SiO2 [Ima2], +1.5% biaxial (001) strain at constant perpendicular cell length
functional: PBEsol
total energy per atom referenced to zero strain: 2.769 meV/atom
mean in-plane normal stress in the tension-positive convention: 1.863 GPa

TaNbMo2C2 [P3m1], P3m1-ordered, unlike-pair fraction 30%
functional: LDA
DOS near E_F (about ±0.4 eV): 0.382 states/eV per atom
total energy minus that of the P3m1 configuration in which 40% of pairs are unlike: 4.598 meV/atom

MgAu2SiS4 [Pmn21]
functional: PET-OMat-S (machine-learned potential)
remark: without LO-TO splitting
top zone-centre optical mode: 497 cm^-1

YAlN2 [P3m1]
functional: PBE0
calculated minimum vertical band gap: 4.338 eV

RbCuTiN2 [P-4m2], uniaxial [100] strain of +3%
functional: PBEsol
V/N: 16.6 Å3/atom

WPdGe [P-62m]
functional: MACE-MPA-0 (machine-learned potential)
frequency of the lowest Γ-point optical mode (negative values denote imaginary frequencies): 58.36 cm^-1

ZrTa5C6 [P2/m], -3% biaxial (001) strain at constant perpendicular cell length
functional: PET-OMAD-S (machine-learned potential)
total energy per atom referenced to zero strain: 43.96 meV/atom
mean in-plane normal stress in the tension-positive convention: -22.23 GPa

ordered Hf0.75Ti0.25B [Cmmm], 6 GPa
functional: PBEsol
calculated electronic band gap: 0.00 eV

AuSbPCl [P3m1]
functional: PBE+D3(BJ)
crystallographic density D_x: 6.683 g/cm^3
average distance from each atom to its closest neighbor: 2.461 Å
unit-cell parameter a: 3.579 Å
unit cell dimension c: 17.25 Å
mean distance d_avg of the 4 nearest atoms from the P site: 2.456 Å

Cu2AlGaO4 [P-3m1], -3% biaxial strain parallel to (0001)
functional: TPSS
total energy per atom referenced to zero strain: 21.47 meV/atom
mean in-plane normal stress in the tension-positive convention: -10.67 GPa

cubic Sr2CdWO6, 2 GPa
functional: r²SCAN
remark: doubtful
harmonic mean of the directional hole effective masses: 0.632 m0

KCuH2O2 [Amm2]
functional: SevenNet-l3i5 (machine-learned potential)
V/N: 12.4 Å3/atom

rock-salt NaI, +2.4% biaxial strain parallel to (110)
functional: PBEsol
ε_s: 7.9
experiment: unstrained NaI (Fm-3m): static permittivity 7.28 (293 K)

Pb2CdSn3Te6 [P4/mmm]
functional: PBE
formation enthalpy: -0.32 eV atom⁻¹

TaWMo2P4 [Cm], -1% biaxial strain in the (100) plane
functional: SevenNet-0 (machine-learned potential)
V/N: 14.7 Å3/atom

La2NiO4 [I4/mmm]
functional: PBE
net spin moment: 0.11 μB per atom